Task: estimate the r2SCAN result for MgCdB2O5 in P1.
Answer: formation energy -2.4 eV/atom

Q: What does r2SCAN give for V2O5 (vanadium pentoxide) in Fdd2?
A: The atomic volume is 20 Å^3/atom.
Experiment gives V2O5 (Pmmn) a volume of 12.80 Å³/atom (292 K, diffraction).

Q: What does HSE06 give for Sr2ZnH6 in Fm-3m?
A: The calculated bandgap is 2.3 eV.

Q: What does r2SCAN+U give for Ni2CoF6 in P4_2/mnm?
A: The max. AM spin splitting is 0.19 eV, the mean altermagnetic band splitting is 0.040 eV and the energy gain of the most stable altermagnetic configuration over the lowest non-altermagnetic one is 7.4 meV per magnetic atom.

Task: estimate the HSE06 result for LiTaTeO6 in R3.
Answer: calculated minimum direct energy gap 4.61 eV

Task: estimate the PBE0 result for BaWO4 (barium tungstate) in P4/nbm.
Answer: atomic volume 17 Å^3/atom

Q: What does PBE give for baddeleyite-type titanium dioxide?
A: The atomic volume is 10 Å^3/atom.
In the lab, TiO2 (P21/c) shows a volume of 8.68 Å³/atom (diffraction).

Q: What does r2SCAN give for ordered Rb0.5Na1.5O in P4/nmm (metal: Na)?
A: The reduction limit V_red (vs. Na) is 0.47 V, the theoretical Na capacity of the first reduction plateau is 80 mAh/g, the anodic limit vs. Na is 1.39 V and the first-step Na extraction capacity is 144 mAh/g.